Formula; Symmetry; System; Theory; Remark; Calculated band-gap energy [eV]; experimental value
Sc2GaAlN4; Pm; -; DFT (PBE); -; 3.0; -
α-Ga2O3; -; -; PBE0@PBE; -; 4.7; band gap = 5.1 eV (α, corundum)
MgZnScAl3O8; R3m; -; DFT (PBEsol); -; 3.9; -
Ta2NbSi6; -; (001)-oriented slab, ~13 Å thick ({0001} of the parent hexagonal lattice), outermost Ta replaced by W; DFT (PBEsol); -; 0.0; -
CrNiTe2; -; (11-20)-oriented slab, ~8 Å thick, outermost Te replaced by S; DFT (PBE); doubtful; 0.0; -
Hf2Zr2Te4SSe3; -; freestanding sheet; r2SCAN meta-GGA; -; 0.0; -
Ga2AlAs3; -; (11-20)-oriented slab, approx. thickness: 8 Å, orientation: {110} (parent cubic basis), substitution: Sb for outermost As; HSE06@PBE; -; 1.0; -
Mg3Zn2O5(010) surface; Immm; 4.2 Å thick; HSE06@PBE; -; 4.0; -
Ga2Se3; -; (010)-oriented slab, roughly 12 angstroms thick; PBE0@PBE; -; 2.8; -
SbBr3; C2/m; freestanding sheet, 1L; HSE06@PBE; -; 3.2; -
orthorhombic MgSiN2; Pna21; (100) surface, 10.6 Å film; DFT (PBEsol); -; 2.2; bulk MgSiN2 (wurtzite-type superstructure, orthorhombic, Pna21): band gap = 5.6 eV (powder, X-ray absorption and emission spectroscopy)
TaMo; -; (100)-oriented slab, roughly 10 angstroms thick; DFT (PBE); -; 0.0; -